## θ-Al₂Cu (space group I4/mcm)
PBE results
ΔH_f: -0.17 eV/atom
lab value: formation enthalpy -9.75 kcal/mol (298 K)

## cubic BaSnO₃ (space group Pm3̄m), started as Pmmm
MACE-MPA-0+D3(BJ) (machine-learned potential) results
ν (Hill average): 0.242
longitudinal acoustic velocity (polycrystalline average): 6.050 km s⁻¹
transverse wave speed c_T in a polycrystalline solid: 3.530 km s⁻¹
Debye characteristic temperature from elastic data: 479.4 K
lab value: Poisson's ratio 0.221 (polycrystal, 95% dense, ultrasonic pulse-echo), longitudinal speed of sound 6150 m/s, or 6.15 km/s (cubic, single crystal, 298 K, flux-grown), transverse speed of sound 3814 m/s, or 3.814 km/s (cubic, ceramic, ultrasonic pulse-echo), Debye temperature 522 K (ceramic, from elastic constants, 95% dense, ultrasonic pulse-echo)

## Pb₂HfTiO₆ (space group R3m), +1.5% biaxial strain in the (11-20) plane, other dimensions held
PBEsol results
avg. NN distance r_NN: 2.057 angstrom
shortest Hf–X distance (X in the first shell): 2.004 angstrom
first-shell Hf bond distance (max.): 2.199 angstrom

## SnGe (space group Pmma)
PW91 results
remark: doubtful
mean density of states in a window of roughly ±0.2 eV centred on E_F: 0.114 states/eV per atom

## MgZnSe2 (space group P3m1), +0.5% uniaxial strain along [1-100]
PBE results
strain energy: 0.091 meV atom⁻¹
axial stress under uniaxial loading (tensile positive): 0.277 GPa

## Ca2NH (space group P-3m1), +4.5% shear strain between [11-20] and [1-100]
PBE results
avg. NN distance r_NN: 2.446 angstrom
shortest H–X distance (X in the first shell): 2.686 angstrom
first-shell H bond distance (max.): 2.749 angstrom

## HfSiO4 (space group P21), -1% biaxial strain in the (001) plane
B3LYP+D3(BJ) results
calculated E_g^dir: 6.566 eV

## ZrTi3Se8 (space group Cmmm)
MACE-MPA-0 (machine-learned potential) results
remark: without LO-TO splitting
highest Γ-point phonon frequency: 241 cm^-1